When trigonal BIn₃P₃Sb (space group P3m1, trigonal) is calculated with PET-OMat-S (machine-learned potential) (remark: without LO-TO splitting), the highest Γ-point phonon frequency is 475 cm⁻¹.
When Mo3CoPt2Si3 (space group P3m1) is calculated with PET-OMat-S (machine-learned potential) (remark: without LO-TO splitting), the highest Γ-point phonon frequency is 340 cm⁻¹.
We ran PBE on tetragonal O₃PbTi (-1.5% strain applied along the [110] axis) (remark: without LO-TO splitting) and found that its highest Γ-point phonon frequency is 750 cm⁻¹. Experimentally, unstrained O3PbTi (tetragonal perovskite, P4mm) has a highest zone-centre phonon of 626.8 cm⁻¹ (ceramic, 300 K, unpolarised Raman).
When cubic Ca₃In (space group Fm-3m, cubic) is calculated with CHGNet 0.3.0 (machine-learned potential) (remark: without LO-TO splitting), the highest Γ-point phonon frequency is 156 cm⁻¹.
When orthorhombic MgSe₆Zn₅ (space group Pmm2, orthorhombic) is calculated with PBEsol (remark: without LO-TO splitting), the highest Γ-point phonon frequency is 302 cm⁻¹.
When trigonal Al₂NP (space group P3m1, trigonal) ((0001)-plane biaxial strain: +2%) is calculated with PBEsol (remark: without LO-TO splitting), the highest Γ-point phonon frequency is 645 cm⁻¹.
We ran MACE-MPA-0 (machine-learned potential) on an atomically thin sheet of HfSTe (remark: without LO-TO splitting) and found that its highest Γ-point phonon frequency is 264 cm⁻¹.
We ran PBE+D3(BJ) on trigonal PtS₂ (space group P-3m1, trigonal) (+3% strain applied along the [1-100] axis) (remark: doubtful: differences from other cells or methods may come from unequal k-meshes, smearings or other settings; without LO-TO splitting) and found that its highest Γ-point phonon frequency is 329 cm⁻¹. In the lab, PtS2 (P-3m1) shows a highest zone-centre phonon of 343 cm⁻¹ (film, Raman).
When monoclinic Ag₃Cu₃Sn₂ (space group Pm, monoclinic) is calculated with SevenNet-0 (machine-learned potential) (remark: without LO-TO splitting), the highest Γ-point phonon frequency is 173 cm⁻¹.
When delafossite AgInO₂ ((10-10)-plane biaxial strain: -2.4%) is calculated with PBEsol (remark: without LO-TO splitting), the highest Γ-point phonon frequency is 639 cm⁻¹. As measured, unstrained AgInO2 (3-layer polytype, R-3m) has a highest zone-centre phonon of 614 cm⁻¹ (powder, Raman).
When chalcopyrite CuGaSe₂ (at 1 GPa) is calculated with PET-OMat-S (machine-learned potential) (remark: without LO-TO splitting), the highest Γ-point phonon frequency is 235 cm⁻¹. In the lab, CuGaSe2 (chalcopyrite, I-42d) at ambient pressure shows a highest zone-centre phonon of 273 cm⁻¹ (single crystal, E mode, Raman).
We ran MACE-MPA-0+D3(BJ) (machine-learned potential) on Te2Ta2S9 (space group Fdd2) (remark: without LO-TO splitting) and found that its highest Γ-point phonon frequency is 358 cm⁻¹.
We ran GFN1-xTB (tight binding) on hexagonal B₆N₅P (space group P-6m2, hexagonal) (remark: without LO-TO splitting) and found that its highest Γ-point phonon frequency is 2028 cm⁻¹.
We ran r2SCAN on β-AlNi (at 3 GPa) (remark: without LO-TO splitting) and found that its highest Γ-point phonon frequency is 319 cm⁻¹.
We ran r2SCAN on an atomically thin sheet of ordered W₀.₅Mo₀.₅Te₂ (-0.8% in-plane biaxial strain) (remark: without LO-TO splitting) and found that its highest Γ-point phonon frequency is 286 cm⁻¹.
We ran SevenNet-0 (machine-learned potential) on rhombohedral N₅Nb₂Ti₃ (space group R-3m, rhombohedral) (remark: without LO-TO splitting) and found that its highest Γ-point phonon frequency is 593 cm⁻¹.
When TaNiSi (space group F-43m) (on the lattice of VNiSi) is calculated with PBEsol (remark: without LO-TO splitting), the highest Γ-point phonon frequency is 374 cm⁻¹.
When α-SnO (space group P4/nmm) is calculated with rev-vdW-DF2 (remark: without LO-TO splitting), the highest Γ-point phonon frequency is 444 cm⁻¹.
When ZB AsGa ((110)-plane biaxial strain: +1.5%) is calculated with LDA (remark: without LO-TO splitting), the highest Γ-point phonon frequency is 268 cm⁻¹. Experiment gives unstrained AsGa (F-43m) a highest zone-centre phonon of 269 cm⁻¹ (far-infrared ellipsometry).
When antifluorite Na₂Se is calculated with PBE (remark: without LO-TO splitting), the highest Γ-point phonon frequency is 179 cm⁻¹.
We ran PBE on a sheet of AsSbSeTe2 (remark: without LO-TO splitting) and found that its highest Γ-point phonon frequency is 197 cm⁻¹.
We ran PBE on HfTi3 (space group P4/mmm) (+6.75% shear strain between [110] and [001]) (remark: without LO-TO splitting) and found that its highest Γ-point phonon frequency is 224 cm⁻¹.
When hexagonal BrPTi (space group P-6m2, hexagonal) is calculated with rVV10 (remark: without LO-TO splitting), the highest Γ-point phonon frequency is 420 cm⁻¹.
We ran PW91 on tetragonal AgAu₂N (space group P4/mmm, tetragonal) (remark: without LO-TO splitting) and found that its highest Γ-point phonon frequency is 473 cm⁻¹.